When EuCuSeF in P4/nmm is calculated with r²SCAN and HSE06, the high-frequency dielectric constant ε$_{∞}$ is 5.59, the ionic dielectric constant ε$_{ion}$ is 7.37, the index of refraction is 2.36, the n$_{max}$ − n$_{min}$ is 0.318, the normal-incidence reflectivity from ε$_{∞}$ is 0.164 and the electronic polarizability α$_{e}$ is 10.2 Å³ per formula unit.

We ran DFT-HSE06 on rhombohedral zinc scandium aluminum oxide Zn$_{3}$ScAlO$_{6}$ in No. 160 and found that its high-frequency dielectric constant ε$_{∞}$ is 3.54, its index of refraction is 1.88, its n$_{max}$ − n$_{min}$ is 0.028, its normal-incidence reflectivity from ε$_{∞}$ is 0.094 and its electronic polarizability α$_{e}$ is 13.4 Å³ per formula unit.

When holes in CaWO4 in I41/a is calculated with r²SCAN with spin–orbit coupling, the Seebeck coefficient S at T = 600 K and doping concentration 1e+18 cm⁻³ is 809 μV K⁻¹, the Seebeck coefficient S at T = 600 K and doping concentration 1e+19 cm⁻³ is 610 μV K⁻¹, the Seebeck coefficient S at T = 600 K and doping concentration 1e+20 cm⁻³ is 413 μV K⁻¹ and the Seebeck coefficient S at T = 600 K and doping concentration 1e+21 cm⁻³ is 222 μV K⁻¹.

When orthorhombic CuInTeS in No. 24 is calculated with r²SCAN with spin–orbit coupling (remark: The undoped crystal's own electrons and holes change the coefficient by 10 μV/K or more up to 10¹⁸ per cm³ at 300 K, up to 10¹⁹ at 600 K and up to 10²⁰ at 900 K, and the second set's often at heavier doping and lower temperature too. Those values, of which some even have their sign reversed, hang on the gap, and on giving electrons and holes the same relaxation time. r2SCAN usually makes a gap too narrow. HSE06 gives these bands a gap of 0.71 eV), the intrinsic Seebeck coefficient at 300 K is -218 μV K⁻¹, the intrinsic Seebeck coefficient at 600 K is -123 μV K⁻¹ and the intrinsic Seebeck coefficient at 900 K is -93 μV K⁻¹.

We ran PBEsol with spin–orbit coupling on Mg2Pt5B in I4mm and found that its phonon energy at 50% accumulation of the 77 K electrical resistivity is 9.7 meV.

We ran r²SCAN+rVV10 on tetragonal La$_{2}$Hf$_{2}$O$_{5}$Te$_{2}$ in No. 139 and found that its specific isochoric heat capacity c$_{v}$ at T = 298 K is 0.243 kJ/(kg K).

We ran r²SCAN with spin–orbit coupling on positive charge carriers (holes) in monoclinic La$_{2}$SiO$_{5}$ in No. 14 (remark: The holes are so heavy that they may hop rather than move in bands, which the calculation assumes) and found that its Seebeck coefficient S at T = 900 K and doping concentration 1e+18 cm⁻³ is 860 μV K⁻¹, its Seebeck coefficient S at T = 900 K and doping concentration 1e+19 cm⁻³ is 662 μV K⁻¹, its Seebeck coefficient S at T = 900 K and doping concentration 1e+20 cm⁻³ is 463 μV K⁻¹ and its Seebeck coefficient S at T = 900 K and doping concentration 1e+21 cm⁻³ is 263 μV K⁻¹.

When NdCrOS2 in C2/m is calculated with DFT-r2SCAN (remark: without LO-TO splitting), the top zone-centre optical mode is 561 cm⁻¹.

We ran DFT-r2SCAN on Se 3d in orthorhombic silver selenide Ag$_{2}$Se in No. 62 (reference: 2H-NbSe2, in space group 194) and found that its binding energy E$_{B}$ (E$_{VBM}$ = 0) is 53.56 eV, its ΔBE is 0.46 eV, its core-level binding energy shift due to initial-state effects is 0.43 eV and its final-state screening contribution to the chemical shift is 0.02 eV.

We ran r²SCAN+U on rhombohedral lanthanum zinc cobalt oxide La$_{2}$ZnCoO$_{6}$ in No. 148 and found that its rms vibrational amplitude of lanthanum along a single axis at T = 0 K is 0.034 Å, its rms vibrational amplitude of zinc along a single axis at T = 0 K is 0.038 Å, its rms vibrational amplitude of cobalt along a single axis at T = 0 K is 0.033 Å and its rms vibrational amplitude of oxygen along a single axis at T = 0 K is 0.060 Å.

Experimentally, Sc3IrC4 (C2/m) has a volume of 11.57 Å³/atom (diffraction). When monoclinic scandium iridium carbide Sc$_{3}$IrC$_{4}$ in No. 12 is calculated with DFT-r2SCAN, the mean atomic volume is 11.6 A^3/atom.

When orthorhombic iron aluminum silicide Fe$_{3}$Al$_{2}$Si$_{4}$ in No. 63 is calculated with DFT-r2SCAN, the ħω_p,a is 5.3 eV, the Drude plasma frequency along b is 1.0 eV and the c-axis plasma frequency is 1.0 eV.